Calculated properties

We ran PBEsol on zircon-type HfSiO4 and found that its orientation-averaged phonon thermal conductivity at room temperature is 19.82 W/mK, its lattice thermal conductivity perpendicular to the c axis at room temperature is 19.35 W/mK, its lattice thermal conductivity in the c direction at room temperature is 20.75 W/mK and its average κ_L at room temperature (isotopically pure) is 19.95 W/mK. When it is measured, the thermal conductivity is 11 W/(m K) (polycrystal, 295 K) and the thermal conductivity is 13.3 W/(m K) (polycrystal, 97.6% dense, 303 K, laser flash and hot disk).
When Cd1 Mg1 S1 Se1 (space group Pmm2, #25) (0.5 GPa) is calculated with PET-OMAD-S (machine-learned potential), the orientation-averaged phonon thermal conductivity at room temperature is 6.603 W/mK and the average κ_L at room temperature (isotopically pure) is 6.783 W/mK.
When CuSi2P3 (space group Imm2) (-1% biaxial strain in the (100) plane) is calculated with PET-OMAD-S (machine-learned potential), the orientation-averaged phonon thermal conductivity at room temperature is 22.71 W/mK and the average κ_L at room temperature (isotopically pure) is 23.06 W/mK.
We ran r²SCAN on cubic AlN (space group F-43m, #216) and found that its orientation-averaged phonon thermal conductivity at room temperature is 302.4 W/mK and its average κ_L at room temperature (isotopically pure) is 302.9 W/mK. Experimentally, AlN (hexagonal, P63mc) has a thermal conductivity of 285 W/(m K).
We ran PET-OMAD-S (machine-learned potential) on Al5 As2 P3 (space group Imm2, #44) (2 GPa) and found that its orientation-averaged phonon thermal conductivity at room temperature is 33.91 W/mK and its average κ_L at room temperature (isotopically pure) is 33.91 W/mK.
When Ge6 Pb1 Si1 (space group P3m1, #156) is calculated with r²SCAN (remark: doubtful; metallic, and in good metals electrons carry most of the heat; the lattice part leaves out scattering by electrons, so may be too high), the orientation-averaged phonon thermal conductivity at room temperature is 14.11 W/mK, the lattice thermal conductivity perpendicular to the c axis at room temperature is 17.88 W/mK, the lattice thermal conductivity in the c direction at room temperature is 6.593 W/mK and the average κ_L at room temperature (isotopically pure) is 15.54 W/mK.
When B2 N1 P1 (space group P-4m2, #115) ((001) biaxial strain, ε = +2%) is calculated with PET-OMat-S (machine-learned potential), the orientation-averaged phonon thermal conductivity at room temperature is 45.71 W/mK, the lattice thermal conductivity perpendicular to the c axis at room temperature is 48.29 W/mK, the lattice thermal conductivity in the c direction at room temperature is 40.55 W/mK and the average κ_L at room temperature (isotopically pure) is 47.35 W/mK.
We ran r²SCAN on Au1 Li1 Mg1 Zr1 (space group F-43m, #216) and found that its orientation-averaged phonon thermal conductivity at room temperature is 8.716 W/mK and its average κ_L at room temperature (isotopically pure) is 8.938 W/mK.